[PBE] copper thiophosphate (Cu3PS4) (#31): volume per atom = 18 Å3/atom [measured: volume 17.52 Å³/atom (diffraction)]